Computed values

Within r2SCAN, ReNi8 in #139 is found to have a density of 11.16 g/cm³, a mean distance to the nearest neighbour of 2.466 Å, a lattice constant a of 7.426 Å, a lattice constant c of 3.540 Å and a mean distance from the Ni site to its 12 nearest neighbours of 2.485 Å.
TiV3O6 in #146 was studied in r2SCAN, where its density equals 4.840 g/cm³, its mean distance to the nearest neighbour equals 1.963 Å, its lattice constant a equals 5.013 Å, its lattice constant c equals 14.03 Å and its mean distance from the Ti site to its 6 nearest neighbours equals 2.004 Å.
Rb2HfCl4Br2 in I4/m was studied in HSE06, where its density equals 3.587 g/cm³, its mean distance to the nearest neighbour equals 2.716 Å, its lattice constant a equals 7.444 Å, its lattice constant c equals 10.88 Å and its mean distance from the Hf site to its 6 nearest neighbours equals 2.511 Å.
Within r2SCAN, CdAsP in #24 is found to have a density of 5.061 g/cm³, a mean distance to the nearest neighbour of 2.426 Å, a lattice constant a of 4.600 Å, a lattice constant b of 7.623 Å, a lattice constant c of 8.172 Å and a mean distance from As to its 4 nearest neighbours of 2.534 Å.
Within r2SCAN, Nb5AlC2 in P-6m2 is found to have a density of 7.155 g/cm³, a mean distance to the nearest neighbour of 2.376 Å, a lattice constant a of 3.084 Å, a lattice constant c of 14.53 Å and a mean distance from the Nb site to its first shell of neighbours of 2.629 Å.
SrCuZnGa in #160 was studied in r2SCAN, where its density equals 5.436 g/cm³, its mean distance to the nearest neighbour equals 2.662 Å, its lattice constant a equals 4.274 Å, its lattice constant c equals 16.58 Å and its mean distance from the Cu site to its 6 nearest neighbours equals 2.540 Å.
TiRu2 in #187 was studied in PBEsol, where its density equals 9.836 g/cm³, its mean distance to the nearest neighbour equals 2.615 Å, its lattice constant a equals 2.762 Å, its lattice constant c equals 12.78 Å and its mean distance from the Ti site to its 12 nearest neighbours equals 2.724 Å.
Within PBEsol, rutile ZnF2 in P42/mnm is found to have a density of 4.907 g/cm³, a lattice constant a of 4.722 Å, a lattice constant c of 3.138 Å and a mean distance from the Zn site to its 6 nearest neighbours of 2.039 Å. In the lab, it shows a density of 4.95 g/cm³ (tetragonal) and a = 4.72, c = 3.14 Å (rutile).
Within r2SCAN, CuAl2-type Ta2Ni in #140 is found to have a density of 15.03 g/cm³, a mean distance to the nearest neighbour of 2.558 Å, a lattice constant a of 6.195 Å, a lattice constant c of 4.843 Å and a mean distance from the Ni site to its 10 nearest neighbours of 2.586 Å. In experiments on Ta2Ni (I4/mcm), a = 6.197, c = 4.86 Å (diffraction).
CuO in #216 (+2.4% uniaxial strain parallel to [110]) was studied in r2SCAN, where its density equals 5.935 g/cm³, its mean distance to the nearest neighbour equals 1.934 Å, its shortest distance from Cu to its first shell of neighbours equals 1.934 Å, its longest distance from Cu to its first shell of neighbours equals 1.935 Å and its mean transverse strain equals -1.107 %. When unstrained CuO (monoclinic, C2/c) is measured, the density is 6.4 g/cm³ (298 K).
Within PBEsol, Fe3Al2Pb in #164 is found to have a density of 9.115 g/cm³, a mean distance to the nearest neighbour of 2.467 Å, a lattice constant a of 4.165 Å, a lattice constant c of 5.199 Å and a mean distance from the Pb site to its 8 nearest neighbours of 2.585 Å.
Within r2SCAN, Mg2GaSbN4 in #31 is found to have a density of 4.789 g/cm³, a mean distance to the nearest neighbour of 1.988 Å, a lattice constant a of 6.550 Å, a lattice constant b of 5.871 Å, a lattice constant c of 5.340 Å and a mean distance from Ga to its 4 nearest neighbours of 1.963 Å.
Within r2SCAN, BaMg2AgIn in I4mm is found to have a density of 4.773 g/cm³, a mean distance to the nearest neighbour of 3.031 Å, a lattice constant a of 4.751 Å, a lattice constant c of 12.60 Å and a mean distance from the In site to its 5 nearest neighbours of 2.959 Å.
Within r2SCAN, ordered CSi1.5Ge2.5 in #160 is found to have a density of 4.448 g/cm³, a mean distance to the nearest neighbour of 2.162 Å, a lattice constant a of 3.664 Å, a lattice constant c of 45.42 Å and a mean distance from the C site to its 4 nearest neighbours of 2.149 Å.
Within r2SCAN, Cu4AlSn in #216 is found to have a density of 7.952 g/cm³, a mean distance to the nearest neighbour of 2.586 Å, a lattice constant a of 6.938 Å and a mean distance from the Al site to its 16 nearest neighbours of 2.907 Å.
GdAgTe2 in #113 was studied in PBEsol, where its density equals 7.526 g/cm³, its mean distance to the nearest neighbour equals 2.899 Å, its lattice constant a equals 6.977 Å, its lattice constant c equals 4.717 Å and its mean distance from the Gd site to its 6 nearest neighbours equals 3.054 Å. When GdAgTe2 (tetragonal, GdAgTe2 type) is measured, the density is 7.02 g/cm³ (X-ray).
Within r2SCAN, CuZn5 in #155 is found to have a density of 8.063 g/cm³, a mean distance to the nearest neighbour of 2.621 Å, a lattice constant a of 4.689 Å, a lattice constant c of 12.67 Å and a mean distance from the Cu site to its 12 nearest neighbours of 2.663 Å.
SrPtPdGa2 in #119 was studied in PBEsol, where its density equals 9.090 g/cm³, its mean distance to the nearest neighbour equals 2.665 Å, its lattice constant a equals 4.241 Å, its lattice constant c equals 10.74 Å and its mean distance from the Pt site to its 4 nearest neighbours equals 2.510 Å.
Within r2SCAN, MgGePN in I212121 is found to have a density of 3.659 g/cm³, a mean distance to the nearest neighbour of 2.086 Å, a lattice constant a of 5.186 Å, a lattice constant b of 5.302 Å, a lattice constant c of 9.369 Å and a mean distance from P to its 4 nearest neighbours of 2.362 Å.
CdNiOS in #129 was studied in PBEsol, where its density equals 6.101 g/cm³, its mean distance to the nearest neighbour equals 2.207 Å, its lattice constant a equals 3.716 Å, its lattice constant c equals 8.641 Å and its mean distance from the Ni site to its 4 nearest neighbours equals 1.918 Å.
ordered Si0.5Sn0.5 in #8 was studied in r2SCAN, where its density equals 4.533 g/cm³, its mean distance to the nearest neighbour equals 2.493 Å, its lattice constant a equals 14.04 Å, its lattice constant b equals 4.210 Å, its lattice constant c equals 6.021 Å and its β of the conventional cell equals 115.0 °.
ordered HgSe0.25Te0.75 in #25 was studied in r2SCAN, where its density equals 7.729 g/cm³, its mean distance to the nearest neighbour equals 2.767 Å, its lattice constant a equals 4.582 Å, its lattice constant b equals 9.175 Å, its lattice constant c equals 6.459 Å and its mean distance from the Hg site to its 4 nearest neighbours equals 2.806 Å.
HgZnS2 in Pmc21 was studied in r2SCAN, where its density equals 6.077 g/cm³, its mean distance to the nearest neighbour equals 2.391 Å, its lattice constant a equals 3.952 Å, its lattice constant b equals 6.953 Å, its lattice constant c equals 6.565 Å and its mean distance from the S site to its 4 nearest neighbours equals 2.451 Å.
Within HSE06, RbRhTe2 in #166 is found to have a density of 6.301 g/cm³, a mean distance to the nearest neighbour of 2.922 Å, a lattice constant a of 4.106 Å, a lattice constant c of 24.02 Å and a mean distance from the Rb site to its 6 nearest neighbours of 3.616 Å.
Rb2K3AuO2Te in Pmm2 was studied in r2SCAN, where its density equals 3.783 g/cm³, its mean distance to the nearest neighbour equals 2.592 Å, its lattice constant a equals 5.387 Å, its lattice constant b equals 5.537 Å, its lattice constant c equals 9.489 Å and its mean distance from the Au site to its 2 nearest neighbours equals 2.002 Å.
Sn2C in #119 was studied in r2SCAN, where its density equals 6.284 g/cm³, its mean distance to the nearest neighbour equals 2.367 Å, its lattice constant a equals 3.466 Å, its lattice constant c equals 21.94 Å and its mean distance from the Sn site to its first shell of neighbours equals 2.564 Å.
Within r2SCAN, Ba2GaSbO6 in #225 is found to have a density of 7.132 g/cm³, a mean distance to the nearest neighbour of 2.175 Å, a lattice constant a of 8.060 Å and a mean distance from the Sb site to its 6 nearest neighbours of 2.004 Å.
Within r2SCAN, YZrIn in #194 is found to have a density of 6.473 g/cm³, a mean distance to the nearest neighbour of 3.077 Å, a lattice constant a of 5.270 Å, a lattice constant c of 6.293 Å and a mean distance from the Y site to its 11 nearest neighbours of 3.270 Å.
LaPt2Si2 in #139 was studied in r2SCAN, where its density equals 10.59 g/cm³, its mean distance to the nearest neighbour equals 2.639 Å, its lattice constant a equals 4.293 Å, its lattice constant c equals 9.958 Å and its mean distance from the Pt site to its 4 nearest neighbours equals 2.485 Å.
Ca2Zn3Se4Te in #160 was studied in r2SCAN, where its density equals 4.221 g/cm³, its mean distance to the nearest neighbour equals 2.575 Å, its lattice constant a equals 4.225 Å, its lattice constant c equals 54.95 Å and its mean distance from the Ca site to its 4 nearest neighbours equals 2.866 Å.
Within r2SCAN, RbNaCdTe2 in I-4m2 is found to have a density of 4.502 g/cm³, a mean distance to the nearest neighbour of 3.162 Å, a lattice constant a of 4.752 Å, a lattice constant c of 15.55 Å and a mean distance from the Te site to its 4 nearest neighbours of 2.958 Å.
Within r2SCAN, Ba3Mg3AsP2H3 in #146 is found to have a density of 3.976 g/cm³, a mean distance to the nearest neighbour of 2.261 Å, a lattice constant a of 7.696 Å, a lattice constant c of 15.26 Å and a mean distance from the Mg site to its first shell of neighbours of 1.924 Å.